| Formula | Space group | Case | Functional | Remark | Result | experiment |
|---|---|---|---|---|---|---|
| ZrTi₂SnS₈ | P2/m, no. 10 | - | r2SCAN+D3(BJ) | - | d_min(Zr–first shell) 2.534 Å; maximum distance from Zr to its first-shell neighbors 2.576 Å | - |
| LiCaAs | P-6m2, no. 187 | - | GGA-PBEsol | doubtful: the gap is so narrow that the bands may be inverted | average electron effective mass 0.59 mₑ | - |
| YBC | P-6m2, no. 187 | - | HSE | - | computed band gap 0.00 eV | - |
| Ni₄Zn₃Al | I4/mmm, no. 139 | at 2.5 GPa | SevenNet-0 (machine-learned potential) | - | lowest optical phonon frequency at Γ (imaginary shown as negative) 116.3 1/cm | - |
| Ti6AuPd | Pm-3 | - | r2SCAN+SOC | - | enthalpy of formation -0.39 eV/atom | - |
| HfMo₂O | Cmmm, no. 65 | - | HSE | - | enthalpy of formation -0.55 eV/atom | - |
| Ge₃SeTe₂ | Immm, no. 71 | - | WC | doubtful: the gap is so narrow that the bands may be crossed or inverted | computed E_g (direct) 0.117 eV | - |
| MgTe | F-43m, no. 216 | +2% [110] uniaxial strain | r²SCAN | - | computed E_g (direct) 3.020 eV | unstrained MgTe (zincblende, F-43m): band gap 3.4 eV (direct, low temperature) |
| LiBiS₂ | R-3m, no. 166 | - | r²SCAN | without LO-TO splitting | highest-frequency Γ mode without LO–TO splitting 575 1/cm | - |
| CsCu₃O₂ | P-3m1, no. 164 | - | GGA-PBEsol | - | lowest optical phonon frequency at Γ (imaginary shown as negative) 40.38 1/cm; relative permittivity ε_r (electronic contribution, averaged over directions) 4.954; average κ_L at 300 K 1.187 W m-1 K-1; lattice contribution to the thermal conductivity normal to the c axis at 300 K 1.575 W m-1 K-1; lattice contribution to the c-axis thermal conductivity at 300 K 0.412 W m-1 K-1; mean κ_lat of the monoisotopic crystal at T = 300 K 1.202 W m-1 K-1 | - |
| Ba2LaTaO6 | R-3 | +1.6% uniaxial strain along [1-100] | MACE-MPA-0 (machine-learned potential) | doubtful: the cells may differ in a second way, such as a distortion that only some of them made, so their differences needn't come from the stated change | lowest optical phonon frequency at Γ (imaginary shown as negative) 62.06 1/cm | - |
| InGaB₂As₄ | Amm2, no. 38 | - | GGA-PBEsol | - | mean atomic volume 18.9 Å^3/atom | - |
| AgNaSn2Br6 | R3 | - | GGA-PBEsol | - | hole effective mass m_h* harmonically averaged over directions 0.756 mₑ; G_H 3.88 GPa; VRH Young's modulus 10.99 GPa; elastic stiffness coefficient c11 25.28 GPa; elastic stiffness coefficient c12 20.07 GPa | - |
| BaPb₄SnS₆ | C2/m, no. 12 | - | GGA-PBEsol | - | average electron effective mass 0.19 mₑ | - |
| IrRuO4 | P-421m | 2 + 2 superlattice | r²SCAN | - | enthalpy of formation -1.08 eV/atom | - |
| NaLiMgSe₂ | P3m1, no. 156 | - | GGA-PBEsol | without LO-TO splitting | highest-frequency Γ mode without LO–TO splitting 366 1/cm | - |
| ScPt₂Ga | I-4m2, no. 119 | - | GGA-PBEsol | - | enthalpy of formation -0.96 eV/atom | - |
| BaCaLi₂Zn₂ | P-3m1, no. 164 | - | r²SCAN | - | electronic density of states near the Fermi level (within about 0.2 eV) 0.772 states/eV per atom | - |
| Mo₂CoP | Amm2, no. 38 | using the Ta₂CoP cell parameters | GGA-PBEsol | - | average nearest-neighbor distance 2.362 Å; average distance from the Mo site to its first coordination shell 2.705 Å | - |
| WRu₂Li | Fm-3m, no. 225 | - | revTPSS | - | mean atomic volume 13.5 Å^3/atom | - |
| CuInGe | F-43m | - | GGA-PBEsol | - | mean atomic volume 19.6 Å^3/atom | - |
| Fr₂NaInF₆ | Fm-3m, no. 225 | - | LDA+SOC | - | elastic stiffness coefficient c44 24.83 GPa; Poisson's ratio ν_H in the Hill approximation 0.295; polycrystalline longitudinal sound velocity 3.367 km s⁻¹; polycrystalline transverse sound velocity 1.816 km s⁻¹; Debye temperature Θ_D from the average sound velocity 235.1 K | - |
| Cd2Hg2ZnSe5 | Cm | -1.5% biaxial strain in the (001) plane | HSE | - | computed band gap 0.82 eV | - |
| Pb₄MgS₅ | R-3m, no. 166 | using the Pb₄CdS₅ cell parameters | r²SCAN | - | lowest optical phonon frequency at Γ (imaginary shown as negative) 29.89 1/cm | - |
| La2CuNi2 | Immm | - | PET-OMat-S (machine-learned potential) | - | enthalpy of formation -0.29 eV/atom | - |
| CoCN2 | P63/mmc | -3% biaxial strain in the (0001) plane | HSE | without LO-TO splitting | highest-frequency Γ mode without LO–TO splitting 2053 1/cm | - |
| TaRuPtNi | Pmmm, no. 47 | - | r²SCAN | - | enthalpy of formation -0.50 eV/atom | - |
| Ba₃Sc₂Cu₂O₅S₂ | I4/mmm, no. 139 | -1.5% [001] uniaxial strain | HSE | - | computed E_g (direct) 2.976 eV | unstrained Ba3Sc2Cu2O5S2 (I4/mmm): band gap 3.24 eV (powder, diffuse reflectance) |
| MgTiCuZn | F-43m, no. 216 | at 20 GPa | GGA-PBEsol | without LO-TO splitting | highest-frequency Γ mode without LO–TO splitting 359 1/cm | - |
| KNaCu₂Se₂ | P-3m1, no. 164 | biaxially strained by -3% in the (0001) plane | r2SCAN+D4 | - | computed E_g (direct) 0.563 eV | - |
| Zr₃TeSe₅ | P31m, no. 157 | using the Ti₃TeSe₅ cell parameters | r2SCAN+D3(BJ) | - | average nearest-neighbor distance 2.651 Å; mean distance d_avg of the 6 nearest atoms from the Zr site 2.672 Å | - |
| Lu₂HfZrN₂O₄ | C2, no. 5 | - | MS1 | doubtful: it includes the strain energy of another functional's geometry | enthalpy of formation -2.83 eV/atom | - |